Simulation summary

When BeS (F-43m) is measured, the band gap is 5.5 eV. When wurtzite BeS is calculated with GW (G₀W₀@PBE), the calculated band gap is 5.03 eV.
Experiment gives GaSb (F-43m) a highest zone-centre phonon of 225.6 cm⁻¹ (zinc blende, Raman scattering). We ran DFT-LDA on GaSb (remark: without LO-TO splitting) and found that its highest zone-center phonon frequency is 231 cm⁻¹.
When Sr2MgWO6 [I4/m] (-1% biaxial strain in the (001) plane) is calculated with PET-OMat-S (machine-learned potential), the energy relative to the unstrained cell is 1.773 meV/atom and the mean in-plane stress, positive in tension is -2.235 GPa.
We ran r²SCAN on Pt₂TiLi [Fm3̄m] and found that its formation energy is -0.89 eV per atom.
We ran HSE on Ga₆PAs₅ [Cm] and found that its calculated band gap is 1.56 eV.
As measured, In0.5Ga0.5N (alloy, wurtzite, P63mc) has a band gap of 1.75 eV (film, 295 K, optical absorption). We ran HSE06@PBE on ordered In₀.₅Ga₀.₅N [P3m1] ((0001) in-plane biaxial strain of +2%) and found that its calculated smallest direct gap is 1.284 eV.
We ran GGA-PBEsol on ordered Sc₀.₈Ga₀.₂N [R3̄m] (remark: doubtful: the gap is so narrow that the bands may be inverted) and found that its mean electron effective mass is 0.29 electron masses.
When layered alpha-AlLiO₂ ((0001) in-plane biaxial strain of -0.75%) is calculated with PBE+D4, the hole mass (harmonic mean over directions) is 1.718 m_e, the energy relative to the unstrained cell is 1.405 meV/atom and the mean in-plane stress, positive in tension is -3.812 GPa.
We ran r²SCAN on Ge2SiN4 [I-42d] (-1.5% biaxial strain in the (100) plane) and found that its volume is 10.5 Å³ per atom.
We ran WC on FePdCo2 [I4/mmm] (-1.2% biaxial strain in the (001) plane) and found that its density of states within about 0.2 eV of the Fermi level is 0.995 states/eV per atom, its mean Fermi velocity is 3.111 10⁵ m/s, its spin polarisation near the Fermi level is -70.28 % and its largest spin moment on one atom is 2.790 μB.
When CoPd [R-3m] (-1.5% uniaxial strain along [0001]) is calculated with MACE-MPA-0 (machine-learned potential), the volume is 13.4 Å³ per atom.
We ran PET-OMAD-S (machine-learned potential) on rock-salt TaC ((001) in-plane biaxial strain of -0.8%) and found that its energy relative to the unstrained cell is 3.342 meV/atom and its mean in-plane stress, positive in tension is -6.200 GPa.
When NiPtGeSi [Pmn2₁] is calculated with rev-vdW-DF2, the density of states at the Fermi level is 0.310 states/eV per atom.
When Zn₃Ge₃P₄Cl₄ [Imm2] is calculated with GGA-PBE, the lattice constant a is 7.556 Å, the lattice constant b is 8.104 Å, the lattice constant c is 10.30 Å, the density is 3.580 g/cm³ and the mean distance to the nearest neighbour is 2.418 Å.
We ran GFN1-xTB (tight binding) on SnGeSi₁₂ [R3m] ((0001) in-plane biaxial strain of +1.5%) and found that its volume is 23.2 Å³ per atom.
When CsReS4 [I41/amd] is calculated with GGA-PBE, the formation energy is -0.58 eV per atom.
When Al₅Rh₄Co [P4/m] is calculated with GGA-PBEsol, the lattice constant a is 6.578 Å, the lattice constant c is 2.952 Å, the density is 7.870 g/cm³, the mean distance to the nearest neighbour is 2.523 Å, the shortest distance from Co to its first shell of neighbours is 2.493 Å and the longest distance from Co to its first shell of neighbours is 2.493 Å.
We ran rev-vdW-DF2 on GaCa₂Si [Amm2] and found that its density of states within about 0.2 eV of the Fermi level is 0.316 states/eV per atom and its mean Fermi velocity is 4.209 10⁵ m/s.
When PtH₄ [I4₁md] ((001) in-plane biaxial strain of -1%) is calculated with GGA-PBEsol, the lowest optical phonon at the zone centre (negative if imaginary) is 121.9 cm⁻¹.
We ran PET-OMAD-S (machine-learned potential) on SnBiSbTe4 [I-4m2] (remark: without LO-TO splitting) and found that its highest zone-center phonon frequency is 109 cm⁻¹.
When CoRb₂C₂O₆ [Fdd2] is calculated with r²SCAN, the largest spin moment on one atom is 2.660 μB.
When Ti₃GeO₈ [Cmmm] ((010) in-plane biaxial strain of +2.4%) is calculated with GGA-PBE, the longest distance from Ge to its first shell of neighbours is 2.026 Å and the strain normal to the (010) plane is -0.782 %.
We ran HSE on AlScLa₂O₆ [P4/mmm] (under an applied pressure of 3 GPa) and found that its calculated band gap is 4.38 eV.
We ran revPBE on CuAgBr₂ [R3m] (ε = +2.25% along [0001], all other strain components zero) (remark: doubtful) and found that its hole mass (harmonic mean over directions) is 0.969 m_e.
When ordered CdCl₁.₅Br₀.₅ [P6̄m2] is calculated with r²SCAN, the mean electronic relative permittivity is 3.291.
We ran GGA-PBEsol on BiLa₂Sb₃ [Aem2] ((001) in-plane biaxial strain of -1%) and found that its lattice constant a is 17.80 Å, its lattice constant b is 6.319 Å, its lattice constant c is 6.305 Å, its density is 7.982 g/cm³, its mean distance to the nearest neighbour is 3.107 Å and its shortest distance from La to its first shell of neighbours is 3.226 Å.
We ran r2SCAN+D3(BJ) on Li₂NF [P6̄m2] (under an applied pressure of 15 GPa) and found that its density of states within about 0.2 eV of the Fermi level is 0.091 states/eV per atom.
We ran GGA-PBE on Mg₃SeTe₂ [P3m1] and found that its elastic Debye temperature is 205.2 K.
When MgInSe2I [P2/m] is calculated with r²SCAN (remark: doubtful: it includes the strain energy of another functional's geometry), the formation energy is -0.80 eV per atom.
We ran MS2 on FeCo2NiB4 [Pm] (+1% biaxial strain in the (010) plane) (remark: doubtful) and found that its density of states within about 0.2 eV of the Fermi level is 0.247 states/eV per atom.
We ran GGA-PBE on LuYLa₂O₆ [Pm] (at the lattice parameters of La₂YScO₆) and found that its mean electron effective mass is 0.60 electron masses.
We ran r²SCAN on Hf2SnGeO8 [Cmmm] and found that its mean electron effective mass is 0.37 electron masses.